Computed values

compound & space group & system & functional & remark & net magnetization [μB per atom] & observed \\
\hline
MnPdTe4 & No. 12 & - & HSE06 hybrid DFT & - & 0.55 & - \\
UPtAl (10-10) & No. 189 & 17.8-Å-thick slab & r2SCAN meta-GGA & - & 0.79 & - \\
PdNiCu (1 1 0) & No. 107 & 5.6-Å-thick slab & vdW-DF-cx & - & 0.29 & - \\
ScFe4Si2 (0 0 1) & No. 136 & 9.3-Å-thick slab & HSE06 hybrid DFT & - & 1.55 & - \\
MnCuFe8Pd4Ni2 & No. 139 & - & r2SCAN meta-GGA & - & 1.83 & - \\
NbFeIrAl (1 1 0) & No. 216 & 6.4-Å-thick slab & DFT (PBEsol) & doubtful & 0.13 & - \\
BiMnSe3 & No. 11 & - & HISS & - & 0.79 & - \\
Mn4RhCo3 (1 0 0) & No. 139 & 10.1-Å-thick slab & DFT (PBEsol) & - & 2.00 & - \\
MnP-type FeAs (0 0 1) & - & 8.9-Å-thick slab & HSE06 hybrid DFT & not the ground state & 1.15 & - \\
Hf4ZrCo5 (1 1 0) & No. 123 & 8.8-Å-thick slab & HISS & - & 0.44 & - \\
ScMoC2 & - & film with its surfaces parallel to the (11-20) planes, approximately 8 Å thick, indexed in the ordered unit cell, with Hf on the outermost Sc sites & r2SCAN meta-GGA & - & 0.23 & - \\
NdScO3 & No. 62 & - & DFT (PBEsol) & - & 0.60 & - \\
NpPd2Si2 & I4/mmm & - & HSE06 hybrid DFT & not the ground state & 0.85 & - \\
NbVMo2Se6Te2 & No. 44 & - & TASK & - & 0.17 & - \\
CrFe5Pd2 & No. 139 & - & r2SCAN meta-GGA & doubtful & 1.23 & - \\
FePt2 (0 0 1) & No. 139 & 11.3-Å-thick slab & HSE06 hybrid DFT & - & 1.36 & - \\
Co2Ag5Al & No. 99 & - & BEEF-vdW & - & 0.22 & - \\
Mn2NiO8 & No. 147 & - & MS-B86bl & - & 0.18 & - \\
BaIrSbO6 (11-20) & No. 149 & 8.0-Å-thick slab & r2SCAN meta-GGA & - & 0.07 & - \\
FeCoSi (0 1 0) & No. 62 & 7.4-Å-thick slab & r2SCAN meta-GGA & - & 1.20 & - \\
PrCu2Si2 & No. 139 & - & r2SCAN meta-GGA & - & 0.42 & - \\
Cs2UI4Br2 & No. 139 & - & r2SCAN meta-GGA & - & 0.22 & - \\
GdPtSi (1 0 0) & No. 109 & 8.2-Å-thick slab & DFT (PBEsol) & - & 2.37 & - \\
UAsS & No. 129 & - & HISS & - & 0.89 & saturation moment per atom = 0.39 μB (4.2 K, spontaneous moment from easy-axis magnetisation) \\
NbFe & No. 221 & - & BLYP & - & 0.51 & - \\
Na6CrFeSi2C2O14 & No. 6 & - & BEEF-vdW & not the ground state & 0.31 & - \\
Zr2VSi2 (1 0 0) & No. 127 & 9.9-Å-thick slab & r2SCAN meta-GGA & - & 0.52 & - \\
orthorhombic CaFeO3 & - & - & r2SCAN meta-GGA & - & 0.78 & - \\
MgZnPbMnO6 & No. 146 & - & HSE06 hybrid DFT & - & 0.30 & - \\
DyTlSe2 (11-20) & No. 166 & 4.1-Å-thick slab & DFT (PBEsol) & - & 1.25 & - \\
Ag2MnCr2S6 (0 1 0) & No. 12 & 10.2-Å-thick slab & HSE06 hybrid DFT & - & 0.82 & - \\
Ti6Zn7 & No. 166 & - & r2SCAN meta-GGA & - & 0.28 & - \\